[a hydrogen-like model (on r2SCAN+rVV10's band mass)] tetragonal O2 S1 Se1 Zr2 (#129), Y_{Zr} (remark: a hydrogen-like estimate): acceptor level above the VBM = 0.02 eV, deepest defect transition level, from the nearer of the VBM and CBM = 0.02 eV
[HSE06] monoclinic Cd8 Cu16 F1 Mo1 Se7 Sn7 Te24 (#8): theoretical E_gap = 0.44 eV
[HSE06+D3] rhombohedral As1 Ba2 Cl1 (#166): magnetic moment per atom = 0.00 μB/atom
[r2SCAN] kesterite CZGS(100) surface: γ_surf = 0.75 J/m^2
[LDA] YPbSnGe (Cmcm), (010) surface: γ_surf = 0.47 J/m^2
[r2SCAN] rhombohedral Fe1 Mn4 V5(112̄0) surface (#166): γ_surf = 2.28 J/m^2
[r2SCAN] tetragonal ordered Cu₂TeBr₀.₅Cl₀.₅ (#121): average volume per atom = 23.1 Å3/atom
[r2SCAN] PdSbO4 (P21/c), (010) surface: γ_surf = 1.12 J/m^2
[r2SCAN] PrLuO2I2 (P4mm): average volume per atom = 25.3 Å3/atom
[r2SCAN] orthorhombic B1 Ga1 W1 (#63), neutral V_{Ga}, gallium-rich environment: formation enthalpy = 0.07 eV
[r2SCAN+rVV10] LiRh4In5 (P4/m): average volume per atom = 16.8 Å3/atom
[r2SCAN+rVV10] orthorhombic Pr1 S3 Sc1 (#62) (remark: 4f moments left out): magnetic moment per atom = 0.00 μB/atom
[r2SCAN+rVV10] tetragonal Al1 Pt2 Zn1 (#123): ρ = 14.22 g/cm3, signed distance to the hull of all other phases (positive above) = 39 meV per atom, cohesive energy of the solid = 5.25 eV/atom, DOS(EF) = 0.21 per eV per atom
[r2SCAN+rVV10] cubic Cs3 Na1 Se1 (#221), neutral V_{Cs}, cesium-rich environment: formation enthalpy = 1.91 eV
[r2SCAN+rVV10] Mo5N6 (P6322), no spin: E_form = -0.68 eV/atom
[r2SCAN] cubic O7 Ti6 (#225): E_form = -2.90 eV/atom
[HSEsol] triclinic Cd8 Mg8 N1 P31 Sn16 (#1): average volume per atom = 24.2 Å3/atom
[r2SCAN] orthorhombic O4 Y3 (#63): γ (most stable face and termination) = 0.92 J/m^2, work function ϕ of the energetically favoured termination of the easiest-to-form crystal face = 3.08 eV
[r2SCAN] tetragonal tricobalt boride (Co₃B) (#140): average volume per atom = 9.4 Å3/atom; vs observed: Co3B (Pnma): volume 9.54 Å³/atom (diffraction)
[r2SCAN+rVV10] trigonal Ag2 Ca3 P4 Sn2 (#164): magnetic moment per atom = 0.00 μB/atom
[HSE06] cubic Ge1 O12 Rb2 W3 (#212): theoretical E_gap = 4.58 eV
[r2SCAN+U] orthorhombic Fe1 Ga1 O6 Sr3 (#65), Oᵢ: single-atom oxygen binding energy in the host = 0.65 eV, ΔV on adding one O atom = -0.6 Å^3, ΔM_tot of the cell on adding one O atom = 0.00 Bohr magnetons, absolute value of the volume change upon addition of a single oxygen atom = 0.6 Å^3
[r2SCAN] rhombohedral N2 Ta2 Ti1 (#166): shear modulus G = 129 GPa, Young's modulus = 337 GPa
[r2SCAN] tetragonal Co5 Fe4 Ge2 (#115): magnetic moment per atom = 1.73 μB/atom
[r2SCANh] trigonal Cd1 O6 Pb1 Te1 (#149): magnetic moment per atom = 0.00 μB/atom
[r2SCAN+rVV10] tetragonal I1 Nb1 O9 Ti1 V2 (#85): average volume per atom = 15.7 Å3/atom
[r2SCAN+rVV10] hexagonal I2 Mo3 Te6 Zr1 (#194): E_form = -0.36 eV/atom
[BEEF-vdW, on RPBE's structures] monoclinic Al1 Fe3 Pt5(001) surface (#5), slab: large: E_ads(O) from BEEF-vdW = 0.77 eV
[r2SCAN+U+rVV10] TiVO4(OH) (P-1): incompressibility = 124 GPa
[r2SCAN+rVV10] trigonal As1 Cd1 La1 Se1 (#156): theoretical E_gap = 1.78 eV
[r2SCAN] Zr3O (R32): magnetic moment per atom = 0.00 μB/atom
[HSE06] SrNb2O4 (Pbcm): theoretical E_gap = 1.89 eV